First-principles data

| formula | symmetry | experiment | functional | remark | single-crystal elastic constant C33 [GPa] | single-crystal elastic constant C44 [GPa] | single-crystal elastic constant C66 [GPa] |
|---|---|---|---|---|---|---|---|
| diopside (CaMgSi2O6) | C2/c | - | rev-vdW-DF2 | - | 260 | 78.7 | 74.2 |
| FeBaSi₄O₁₀ | P4/ncc, no. 130 | - | optB86b-vdW | - | 93.0 | 19.2 | 41.0 |
| zircon-type holmium(III) phosphate | - | - | revTPSS | - | 368 | 75.5 | 17.5 |
| rhombohedral B4C | R-3m | - | HSEsol | - | 558 | 155 | 204 |
| orthorhombic zinc monoantimonide | - | - | HSEsol | - | 106 | 23.5 | 39.7 |
| α-titanium | - | C33 180.7 GPa (single crystal), C44 46.7 GPa (single crystal, 300 K), C66 35.2 GPa (hexagonal, single crystal, 298 K) | PBE+D3 | - | 204 | 44.4 | 50.4 |
| hcp elemental terbium | P6₃/mmc, no. 194 | C33 74.4 GPa (single crystal), C44 21.8 GPa (hexagonal, single crystal, 298 K) | vdW-DF3-opt2 | - | 86.2 | 21.7 | 25.4 |
| BIBO (BIBO) | - | - | BLYP | it relaxed far from the starting structure | 115 | 6.7 | 62.9 |
| wolframite-type magnesium wolframate | - | - | BLYP | - | 260 | 58.5 | 25.1 |
| alpha-trimagnesium dibismuthide | P3̄m1, no. 164 | - | PBE+D3 | - | 76.0 | 17.8 | 15.1 |
| MnP-type NiSi | Pnma | - | LAK | - | 235 | 116 | 131 |
| reedmergnerite (NaSi₃BO₈) | - | - | r²SCAN0 | - | 122 | 62.6 | 41.3 |